Simulation summary

formula & space group & system & method & remark & result & observed \\
\hline
AgAuCa$_2$ & Fm$\bar{3}$m, No. 225 & - & LDA & - & density of states within about 0.2 eV of the Fermi level 0.715 states/eV per atom; mean Fermi velocity 6.233 10⁵ m/s & - \\
orthorhombic antimony selenide & Pnma, No. 62 & under uniaxial strain of +2% in the [001] direction & rVV10 & - & lowest optical phonon at the zone centre (negative if imaginary) 13.69 cm⁻¹ & - \\
RbNaMg2Sb2 & P4mm & - & PBEsol+D3(BJ) & - & volume 29.1 Å³/atom & - \\
Ag$_2$CaGe$_2$ & I4/mmm, No. 139 & under uniaxial strain of -1% in the [110] direction & HSE06 & - & density of states within about 0.2 eV of the Fermi level 0.264 states/eV per atom; energy relative to the unstrained cell 0.508 meV/atom; uniaxial stress, positive in tension -0.684 GPa & - \\
Mo$_2$SiC & Imm2, No. 44 & - & PBEsol & - & bulk modulus 292 GPa & - \\
Zn$_3$AuCd$_2$ & R$\bar{3}$m, No. 166 & - & PBEsol & without LO-TO splitting & top optical phonon 270 cm-1 & - \\
Mg2Sc2Au3Zn & P-4m2 & - & PET-OMat-S (machine-learned potential) & - & lowest optical phonon at the zone centre (negative if imaginary) 38.02 cm⁻¹ & - \\
NiVEuAs$_2$ & I$\bar{4}$m2, No. 119 & - & PBEsol & - & volume 17.7 Å³/atom & - \\
Ga$_2$In$_2$N$_3$As & Cm, No. 8 & - & PBEsol & - & energy of formation -0.04 eV/atom & - \\
MgSr$_7$Si$_4$ & P$\bar{4}$3m, No. 215 & - & HSE06 & - & mean electron mass 0.88 m_e & - \\
Zn$_4$BeSe$_5$ & I$\bar{4}$, No. 82 & - & r²SCAN & - & energy of formation -0.86 eV/atom & - \\
Sc$_3$Te$_2$Se & P$\bar{3}$m1, No. 164 & under uniaxial strain of -4.5% in the [0001] direction & MACE-MPA-0 (machine-learned potential) & - & energy relative to the unstrained cell 8.140 meV/atom; uniaxial stress, positive in tension -2.385 GPa & - \\
SrGeCl$_6$ & Fm$\bar{3}$m, No. 225 & - & r²SCAN & - & static permittivity 8.0 & - \\
AlAg$_7$ & Fm$\bar{3}$m, No. 225 & - & EAM (force field) & - & lowest optical phonon at the zone centre (negative if imaginary) 63.38 cm⁻¹ & - \\
Ni$_2$RuV & P4/mmm, No. 123 & - & HSE06 & - & volume 11.6 Å³/atom & - \\
Sr2YScPt4Zn2 & C222 & - & PET-MAD-S 1.6 (machine-learned potential) & - & energy of formation -0.95 eV/atom & - \\
V$_2$BiYO$_8$ & I$\bar{4}$m2, No. 119 & - & r²SCAN & - & volume 13.9 Å³/atom & - \\
Zn$_2$SSe & R3m, No. 160 & - & r²SCAN & - & density 4.753 g/cm³; mean distance to the nearest neighbour 2.363 Å; lattice constant a 3.908 Å; lattice constant c 19.16 Å; mean distance from the Zn site to its 4 nearest neighbours 2.395 Å & - \\
Sr2PdAuN & P4/mmm & - & HSE12 & doubtful & calculated smallest direct gap 0.688 eV & - \\
In$_4$GaAlN$_6$ & P3m1, no. 156 & - & PET-OMAD-S+D3(BJ) (machine-learned potential) & - & bulk modulus 152 GPa & - \\
FeLaSr & Cmcm, No. 63 & - & HSE06 & doubtful: it relaxed to a cell whose proportions differ from the given one's by over 8% & energy of formation 0.15 eV/atom & - \\
PdSn & Pnma & - & PBEsol & - & volume 19.0 Å³/atom & volume = 18.74 Å³/atom (diffraction) \\
Na$_3$K$_3$O$_2$S & Cm, No. 8 & - & LDA & - & volume 22.6 Å³/atom & - \\
B$_3$NP$_2$ & Imm2, No. 44 & - & PBEsol & - & hole mass (harmonic mean over directions) 0.283 m_e; shear modulus (Hill average) 189.9 GPa; Young's modulus (Hill average) 436.5 GPa; Poisson's ratio (Hill average) 0.149; Vickers hardness (empirical estimate) 28.67 GPa & - \\
Bi$_2$Pd$_8$PtNi & C2/m, No. 12 & at 6 GPa & HSE06 & - & density of states within about 0.4 eV of the Fermi level 0.488 states/eV per atom & - \\
SnNbZr & I4/mmm, No. 139 & - & r²SCAN & - & volume 21.3 Å³/atom & - \\
Hg$_2$Cd$_3$S$_5$ & R3m, No. 160 & under uniaxial strain of -2% in the [0001] direction & SevenNet-l3i5+D3(BJ) (machine-learned potential) & - & lowest optical phonon at the zone centre (negative if imaginary) 18.70 cm⁻¹ & - \\
CaBaBO$_3$F & P$\bar{6}$, No. 174 & - & PBEsol+U & - & mean electron mass 0.51 m_e & - \\
ZnRh$_2$Ba$_2$ & R$\bar{3}$m, No. 166 & - & PBEsol & doubtful & density of states within about 0.2 eV of the Fermi level 0.821 states/eV per atom & - \\
HfScLaBaO$_6$ & R3, No. 146 & - & r²SCAN & - & calculated band gap 4.94 eV & - \\
rock-salt CaO & Fm-3m & +3% uniaxial strain along [110], other dimensions held & LDA & - & energy relative to the unstrained cell 8.143 meV/atom; uniaxial stress, positive in tension 6.746 GPa & - \\
Ga$_2$In$_3$B$_2$As$_7$ & R3m, No. 160 & keeping the In$_3$Ga$_2$B$_2$P$_7$ lattice & PET-OMAD-S (machine-learned potential) & - & lowest optical phonon at the zone centre (negative if imaginary) 13.42 cm⁻¹ & - \\